DFT results

orthorhombic HgSe (mercury selenide) (Pnma) | r²SCAN+D3(BJ) (remark: without LO-TO splitting) | maximum zone-center phonon frequency (no LO-TO splitting): 197 1/cm; vs expt.: HgSe (F-43m): highest zone-centre phonon = 133 cm⁻¹ (90 K, Raman scattering)
BaAl2O4 (Ama2) | PBEsol (remark: without LO-TO splitting) | maximum zone-center phonon frequency (no LO-TO splitting): 920 1/cm
Sr3AsClBr2 (P4/mmm) | HSE06 (remark: without LO-TO splitting) | maximum zone-center phonon frequency (no LO-TO splitting): 163 1/cm
orthorhombic Si4 V1 W3 (Pmmm) | PET-OMat-S (machine-learned potential) (remark: without LO-TO splitting) | maximum zone-center phonon frequency (no LO-TO splitting): 400 1/cm
tetragonal Pd1 Pt6 Ti1 (P4/mmm), 5 GPa | HSE06 (remark: without LO-TO splitting) | maximum zone-center phonon frequency (no LO-TO splitting): 213 1/cm
tetragonal Mg1 Rh1 Sc1 (I4mm) | PET-OMat-S (machine-learned potential) (remark: without LO-TO splitting) | maximum zone-center phonon frequency (no LO-TO splitting): 310 1/cm
orthorhombic ordered In0.8Ga0.2As (Imm2) | r²SCAN (remark: without LO-TO splitting) | maximum zone-center phonon frequency (no LO-TO splitting): 245 1/cm; vs expt.: In0.8Ga0.2As (alloy, F-43m): highest zone-centre phonon = 250 cm⁻¹ (far-infrared reflectivity)
tetragonal Al4 Bi1 N1 P2 (P-4m2), at the lattice parameters of Al4NP2Sb | HSE06 (remark: without LO-TO splitting) | maximum zone-center phonon frequency (no LO-TO splitting): 501 1/cm
trigonal Au2 Ga2 Mg1 Sr1 (P-3m1) | r²SCAN (remark: without LO-TO splitting) | maximum zone-center phonon frequency (no LO-TO splitting): 225 1/cm
tetragonal As1 In3 P2 (P-4m2) | GFN1-xTB (tight binding) (remark: without LO-TO splitting) | maximum zone-center phonon frequency (no LO-TO splitting): 349 1/cm
cadmium silicon phosphide chalcopyrite, +3.6% uniaxial strain parallel to [110] | PBEsol (remark: without LO-TO splitting) | maximum zone-center phonon frequency (no LO-TO splitting): 472 1/cm
tetragonal Be1 Cu2 I4 (I-42m) | LDA (remark: without LO-TO splitting) | maximum zone-center phonon frequency (no LO-TO splitting): 443 1/cm